Simulation summary

ordered HgSe0.4Te0.6 (R3m), under biaxial strain of +1% in the (001) plane / SevenNet-l3i5 (machine-learned potential) (remark: without LO-TO splitting) / top optical phonon 149 cm⁻¹
RuO2 (P42/mnm), at 9 GPa / GFN1-xTB (tight binding) / lowest optical phonon at the zone centre (negative if imaginary) 148.2 cm⁻¹
In4GaP5 (R3m) / PET-MAD-S 1.6 (machine-learned potential) / lowest optical phonon at the zone centre (negative if imaginary) 40.02 cm⁻¹
bismuth tungsten oxide (Aea2), +1.6% uniaxial deformation along [001] / PBEsol / lattice constant a 5.458 Å / lattice constant b 16.44 Å / lattice constant c 5.563 Å / density 9.286 g/cm³ / mean distance to the nearest neighbour 1.994 Å / shortest distance from W to its first shell of neighbours 1.800 Å [experiment: Bi2WO6 (Aea2): a = 5.461 Å (nanostructure, powder XRD, on the paper's own axes); unstrained Bi2WO6 (Pca21): density = 9.5 g/cm³]
CdZnTe2 (P-4m2) / PW91 (remark: without LO-TO splitting) / top optical phonon 160 cm⁻¹
zirconium titanium molybdenum silicide Zr2TiMoSi8 (P2) / LDA (VWN) / density of states within about 0.4 eV of the Fermi level 0.295 states/eV per atom
indium aluminum sulfide InAlS3 (P6_3/mmc), +1% uniaxial deformation along [11-20], cell otherwise fixed / PBEsol / lowest optical phonon at the zone centre (negative if imaginary) 21.48 cm⁻¹
defect chalcopyrite mercury selenogallate, under biaxial strain of -1% in the (001) plane / PBEsol / hole mass (harmonic mean over directions) 0.208 m_e / energy relative to the unstrained cell 0.853 meV/atom / mean in-plane stress, positive in tension -0.455 GPa
WMoS2Se2 (P3m1), +1% biaxial strain in the (0001) plane / GFN1-xTB (tight binding) (remark: without LO-TO splitting) / top optical phonon 414 cm⁻¹
2H-Si0.5Ge0.5 / PET-MAD-S 1.6 (machine-learned potential) / volume 21.4 Å³ per atom
wurtzite gallium mononitride (P6_3mc) / GFN1-xTB (tight binding) (remark: without LO-TO splitting) / top optical phonon 461 cm⁻¹ [experiment: highest zone-centre phonon = 692 cm⁻¹ (300 K, inelastic x-ray scattering)]
ordered Cd0.5Zn0.5Se (R3m), under biaxial strain of +1% in the (0001) plane / Stillinger-Weber (force field) / energy relative to the unstrained cell 2.023 meV/atom / mean in-plane stress, positive in tension 1.276 GPa
cubic barium zirconium oxide (Pm-3m) / GLLB-SC / mean electron mass 0.60 electron masses
B6N5P (Cm), under biaxial strain of +0.8% in the (001) plane / rev-vdW-DF2 / lattice constant a 13.24 Å / lattice constant b 2.596 Å / lattice constant c 8.288 Å / density 2.115 g/cm³ / mean distance to the nearest neighbour 1.489 Å / shortest distance from B to its first shell of neighbours 1.418 Å
niobium tin selenide NbSnSe4, two-dimensional crystal / PBE / density of states within about 0.2 eV of the Fermi level 0.397 states/eV per atom
Ga2In4P3As3 (Cm), ε_biax = -1.5% in the (001) plane, all other strains zero / PBE / energy relative to the unstrained cell 5.269 meV/atom / mean in-plane stress, positive in tension -2.212 GPa
rock-salt zirconium(IV) carbide / PBE / bulk modulus 225 GPa [experiment: bulk modulus = 206 GPa (298 K)]
rubidium lead oxide Rb2PbO3 (Cmcm) / PBE+D3 / volume 21.1 Å³ per atom [experiment: Rb2PbO3 (Cmc21): volume = 20.34 Å³/atom (diffraction)]
MgZnPI (P3m1) / r²SCAN / volume 28.6 Å³ per atom
intermetallic Ag7AuIn4 (P-6m2), at p = 8 GPa / LAK / calculated band gap 0.00 eV
ordered W0.75Mo0.25Se2 (P-6m2) / PBEsol / hole mass (harmonic mean over directions) 0.864 m_e
LaAg2In (Fm-3m), +1.5% biaxial strain in the (110) plane / PBEsol / volume 22.8 Å³ per atom [experiment: unstrained LaAg2In (Fm-3m): volume = 22.90 Å³/atom (diffraction)]
α-FeSO4 (Cmcm), +2.4% uniaxial strain along [100] / HSE03 / net moment 0.67 μB per atom
ZnGe2O5 (Cmcm) / HSE06@PBE / calculated band gap 3.28 eV